Computed values

Task: estimate the r²SCAN result for KCu3Te2 in C2/m.
Answer: formation energy -0.40 eV per atom

Task: estimate the r²SCAN result for Li$_2$CaPd$_2$O$_4$ in C2/m.
Answer: formation energy -1.65 eV per atom

In the lab, BN (P63mc) shows a formation enthalpy of -263.2 kJ/mol (powder, 298.15 K, fluorine bomb calorimetry).
Q: What does r2SCAN+D4 give for w-boron nitride?
A: The formation energy is -1.35 eV per atom.

Q: What does r2SCAN+rVV10 give for sodium aluminium diphosphate (NaAlP$_2$O$_7$) in P2$_1$/c?
A: The formation energy is -2.71 eV per atom.

Q: What does r²SCAN give for TaVOs in P3m1?
A: The formation energy is -0.40 eV per atom.

Task: estimate the GGA-PBEsol result for Ca$_3$Y(BO$_3$)$_3$ in Cm.
Answer: formation energy -3.00 eV per atom

Q: What does r2SCAN+rVV10 give for Rb$_2$AgBi in Cmcm?
A: The formation energy is -0.39 eV per atom.

Task: estimate the r²SCAN result for BaSrIn$_4$P$_4$ in P$\bar{3}$m1.
Answer: formation energy -0.78 eV per atom

Measurements on GeF2 (P212121) find a formation enthalpy of -157.35 kcal/mol (298 K).
Task: estimate the r²SCAN result for germanium(II) fluoride (GeF$_2$) in C222$_1$ (nonmagnetic calculation).
Answer: formation energy -2.17 eV per atom

Task: estimate the r²SCAN result for Heusler Rh$_2$MnGe.
Answer: formation energy -0.59 eV per atom

Q: What does r²SCAN give for NaCu$_2$VS$_4$ in P$\bar{4}$2m?
A: The formation energy is -0.86 eV per atom.

Experiment gives CaZrO3 (Pnma) a formation enthalpy of -1765.2 kJ/mol, or -3.6591 eV/atom (298 K).
Q: What does GGA-PBEsol give for orthorhombic CaZrO3 in Pnma?
A: The formation energy is -3.38 eV per atom.

Task: estimate the r2SCAN+rVV10 result for trigonal PbMgSb2I4 in P3m1, no. 156.
Answer: formation energy -0.69 eV per atom

Task: estimate the r²SCAN result for LaTc2P2 in I4/mmm.
Answer: formation energy -1.03 eV per atom

Q: What does r²SCAN give for sodium monogermanide (NaGe) in Cmcm?
A: The formation energy is -0.17 eV per atom.

Task: estimate the r²SCAN result for LaMgO(BO$_3$) in P2$_1$/c.
Answer: formation energy -3.15 eV per atom

Task: estimate the r²SCAN result for Th$_3$Be$_2$Si$_3$F in P$\bar{6}$2m.
Answer: formation energy -1.10 eV per atom

Task: estimate the r2SCAN+rVV10 result for Mg$_2$PbBi$_2$ in P$\bar{3}$m1.
Answer: formation energy -0.22 eV per atom

Task: estimate the r2SCAN+D4 result for Ga$_4$GeSiS$_4$ in R3m.
Answer: formation energy -0.59 eV per atom

Q: What does r²SCAN give for NbGaGe in Fdd2?
A: The formation energy is -0.34 eV per atom.

Task: estimate the r²SCAN result for Li2NiGe3 in P63/mmc.
Answer: formation energy -0.24 eV per atom

Task: estimate the r2SCAN+rVV10 result for P$_4$O$_7$S in Pmn2$_1$.
Answer: formation energy -1.72 eV per atom

Q: What does r²SCAN give for LaZn$_2$Al$_2$ in I4/mmm?
A: The formation energy is -0.51 eV per atom.

Task: estimate the HSE06+D3 result for AgHg$_4$Te$_4$I in Cm.
Answer: formation energy -0.17 eV per atom

Task: estimate the r²SCAN result for Pd4Se in P-421c.
Answer: formation energy -0.17 eV per atom

Task: estimate the GGA-PBEsol result for LaCoBe$_2$ in R$\bar{3}$m.
Answer: formation energy -0.06 eV per atom

Task: estimate the r²SCAN result for AcGaO$_3$ in I4/mcm.
Answer: formation energy -2.96 eV per atom

Q: What does r²SCAN give for hilgardite-1A (Ca$_2$B$_5$O$_9$Cl·H$_2$O) in P1?
A: The formation energy is -2.58 eV per atom.

Q: What does GGA-PBEsol give for TcRh$_3$ in P6$_3$/mmc?
A: The formation energy is -0.08 eV per atom.

Task: estimate the r²SCAN result for IrAsS in Pmn2$_1$.
Answer: formation energy -0.67 eV per atom

Q: What does GGA-PBEsol give for Zr$_2$MoTc$_3$ in R$\bar{3}$m?
A: The formation energy is -0.26 eV per atom.

When PuCl3 (P63/m) is measured, the formation enthalpy is -229.8 kcal/mol (298 K).
Q: What does r²SCAN give for plutonium(III) chloride (PuCl$_3$) in P6$_3$/m?
A: The formation energy is -2.46 eV per atom.